At the HISS level, Pt2HfSe5Te (space group P3m1) (under biaxial strain of -1.6% in the (0001) plane) shows a calculated band gap of 0.6 eV. At the r2SCAN meta-GGA level, SiGe (space group P3m1) (at 1.5 GPa) (remark: without LO-TO splitting) shows a top optical phonon of 422 cm⁻¹. Measurements on Si0.5Ge0.5 (diamond-type random alloy, Fd-3m) find a highest zone-centre phonon of 490 cm⁻¹ (film, 300 K, Raman scattering).